Computed values

| Compound | Space group | Case | Method | Remark | Result | experiment |
|---|---|---|---|---|---|---|
| monoclinic KSrFe$_4$As$_4$ | C2/m, #12 | - | LAK | - | density of states within about 0.2 eV of the Fermi energy 0.752 states/eV per atom | - |
| monoclinic YSc$_2$N$_3$ | C2/m, #12 | -0.75% uniaxial strain along [010] | PET-OMat-S (machine-learned potential) | - | average volume per atom 12.5 A^3/atom | - |
| WVO4 | Cmmm | -2% uniaxial strain along [100] | DFT-PBEsol | - | magnetic moment per atom 0.00 μB/atom | - |
| tetragonal hafnium zirconate (HfZrO$_4$) | P$\bar{4}$m2, #115 | +1% uniaxial strain along [110] | DFT-PBEsol | - | electron band mass 0.84 m₀ | - |
| orthorhombic barium cuprate (BaCuO$_2$) | Cmcm, #63 | - | DFT-PBEsol | - | density of states within about 0.2 eV of the Fermi energy 0.170 states/eV per atom | - |
| tetragonal HfGeSi$_2$O$_8$ | I$\bar{4}$m2, #119 | +1.6% biaxial strain in the (001) plane | DFT-PBE | - | lattice constant a 6.548 angstrom; lattice parameter c 5.966 angstrom; crystallographic density D$_x$ 5.651 g/cc; average distance from each atom to its closest neighbor 1.720 angstrom; shortest O nearest-neighbour distance 1.636 angstrom; first-shell O bond distance (max.) 1.654 angstrom | - |
| monoclinic W$_4$Se$_7$S | Cm, #8 | -2% biaxial strain in the (001) plane | PBE+D3(BJ) | - | hole effective mass (harmonic mean over directions) 0.767 m₀; strain-induced change in total energy 7.852 meV/atom; average in-plane stress (σ$_{xx}$ + σ$_{yy}$)/2 (tensile > 0) -3.318 GPa | - |
| trigonal TiHfNbN$_3$ | P3m1, #156 | on the lattice of TiTaNbN3 | RPBE | - | calculated electronic band gap 0.00 eV | - |
| Cu2ZnSnSe4 | I-42m | - | PBEsol+D3(BJ) | - | average volume per atom 22.0 A^3/atom | volume 22.93 Å³/atom (diffraction) |
| hexagonal cadmium monosulfide (CdS) | P$\bar{6}$m2, #187 | - | r²SCAN+rVV10 | doubtful: so small a gap may close between the k-points | calculated electronic band gap 0.05 eV | CdS (hexagonal, P63mc): band gap 2.42 eV |
| WMoO$_6$ | - | freestanding sheet, -2% uniaxial strain in its plane, at right angles to a shortest lattice vector | HSE06@PBE | - | calculated min. direct gap 3.267 eV | - |
| tetragonal arsenic(V) fluoride (AsF$_5$) | I4/m, #87 | -0.5% biaxial strain in the (001) plane | HSE06@PBE | - | calculated electronic band gap 5.77 eV | - |
| trigonal MgZn$_4$O$_5$ | P3m1, #156 | P3m1 order with 10% unlike pairs | DFT-PBEsol | - | crystallographic density D$_x$ 5.121 g/cc; average distance from each atom to its closest neighbor 1.973 angstrom; lattice constant a 3.247 angstrom; lattice parameter c 25.98 angstrom | - |
| monoclinic NbWMo$_2$S$_8$ | Cm, #8 | - | PBE+D3(BJ) | - | shortest Mo nearest-neighbour distance 2.404 angstrom; first-shell Mo bond distance (max.) 2.416 angstrom | - |
| orthorhombic Ag$_3$Cu$_3$Sn$_2$ | Pmm2, #25 | +1.5% biaxial strain in the (001) plane | PET-OMAD-S (machine-learned potential) | - | strain-induced change in total energy 1.976 meV/atom; average in-plane stress (σ$_{xx}$ + σ$_{yy}$)/2 (tensile > 0) 1.324 GPa | - |
| LiAlTi2O6 | Pmm2 | on the lattice of LiAlZr2O6 | DFT-PBE | doubtful: the cells may differ in a second way, such as a distortion that only some of them made, so their differences needn't come from the stated change | hole effective mass (harmonic mean over directions) 2.090 m₀ | - |
| delta3-molybdenum mononitride | - | -3% uniaxial strain along [0001] | DFT-PBEsol | doubtful: the average over energy may be far from the value at the Fermi level itself, and can even change the other way | density of states within about 0.4 eV of the Fermi energy 0.376 states/eV per atom | - |
| In2GaSeS3 | P3m1 | - | r²SCAN+D3(BJ) | - | density of states within about 0.2 eV of the Fermi energy 0.425 states/eV per atom | - |
| tetragonal TiV$_4$Si$_3$ | I4/mcm, #140 | - | DFT-PBEsol | - | density of states within about 0.4 eV of the Fermi energy 0.856 states/eV per atom | - |
| rhombohedral Ga$_2$CS | R3m, #160 | - | DFT-HSE06 | - | calculated min. direct gap 2.325 eV | - |
| 21R-carborundum | - | +1.5% uniaxial strain along [1-100], other dimensions held | DFT-PBEsol | - | electron band mass 0.43 m₀ | unstrained SiC (6H, P63mc): electron mass 0.69 m_e |
| defect chalcopyrite mercury selenogallate | I$\bar{4}$, #82 | - | DFT-PBEsol | - | frequency of the lowest Γ-point optical mode (negative values denote imaginary frequencies) 49.58 cm⁻¹ | - |
| β-trigermanium tetranitride | P6$_3$/m, #176 | started as P63 | SevenNet-0 (machine-learned potential) | - | average volume per atom 12.7 A^3/atom | - |
| rhombohedral Fe$_2$Ni$_5$ | R$\bar{3}$m, #166 | - | EAM (force field) | - | single-crystal elastic constant C44 76.42 GPa; ν$_H$ 0.319; polycrystalline longitudinal elastic wave velocity v$_l$ 5.712 km s⁻¹; polycrystalline shear wave velocity 2.947 km s⁻¹; Debye temperature derived from elastic moduli 443.1 K | - |